Simulation summary

In the lab, Ag2SO4 (Fddd) shows a volume of 13.40 Å³/atom (diffraction). optB86b-vdW predicts that orthorhombic silver sulfate has a mean atomic volume of 13.8 Å^3/atom.
As measured, LaAuSb2 (P4/nmm) has a volume of 25.66 Å³/atom (diffraction). MS2 gives LaAuSb2 in P4/nmm a mean atomic volume of 25.6 Å^3/atom.